Simulation summary

r2SCAN predicts that a neutral Ge vacancy in Na2MgGeO4 [I-4] has a net magnetic moment of the vacancy supercell relative to the pristine supercell of 0.00 μB.
r2SCAN gives the (010) Sm2Cu2Tl surface [Cmmm] (remark: on the Sm side of (010), O next to Sm, H to Cu and Sm) an E_ads(dissociated H2O, adjacent fragments, r2SCAN) of -2.86 eV.
HSE06 without dispersion (on r²SCAN+rVV10's structures) predicts that InSbSe [P21/m] (scheme: MBD-FI, parts: layers) has a HSE06 exfoliation energy without dispersion correction of 3.9 meV/Å².
band alignment in G0W0 (on r²SCAN's bands) gives the (110) Y3GaO6 surface [Cmc21] a G0W0 ionization potential of 6.89 eV and an EA (G0W0) of 0.86 eV.
As measured, ZrPd3 (P63/mmc) has a volume of 15.74 Å³/atom (diffraction). r2SCAN predicts that ZrPd3 [Pm-3m] has a cell volume per atom of 16.0 Å3/atom.
r2SCAN predicts that the (111) LaRhC2 surface [P41] has a surface formation energy of 1.22 J/m2.
r²SCAN+rVV10 predicts that the (110) surface of Bi2SeS5 [Cmcm] has an E_vac − E_VBM of 6.07 eV.
r²SCAN+rVV10 gives CaZn2Si2 [I4/mmm] a cell volume per atom of 17.7 Å3/atom.
HSE06 gives Ba3Y2O6 [I4/mmm] a cell volume per atom of 18.6 Å3/atom.
r2SCAN gives Ba3Zr2O6 [I4/mmm] a bulk modulus B_0 of 99 GPa.
r2SCAN gives the (201) SnGe7Si16S48 surface [C2] (remark: perhaps lowered by a distortion) a surface formation energy of 0.34 J/m2.
r2SCAN gives the (011) Y2Rh2In surface [Immm] a surface formation energy of 1.34 J/m2.
r2SCAN predicts that HfReSi [P-62m] has a mass per unit volume of 13.91 g/cm³, a decomposition energy ΔE_d (compound minus competing phases) of -226 meV atom⁻¹, an energy of cohesion of 7.01 eV atom⁻¹ and a DOS at E_F of 0.22 per eV per atom.
r2SCAN predicts that Ti3SnO8 [Cmmm] has a formation energy from the elements of -2.94 eV atom⁻¹.
r2SCAN gives the (0001) Au2Sn3 surface [P63/mmc] (remark: on (0001), next to Au and Sn) an E_a(H2(g) dissociative adsorption, r2SCAN) of 1.203 eV, an E_TS(H2 dissociation, r²SCAN) of 1.20 eV and an E_ads(dissociated H2, adjacent fragments, r2SCAN) of 0.47 eV.
r²SCAN+rVV10 predicts that MgCdSe2 [Pna21] has a theoretical band gap E_g of 2.18 eV.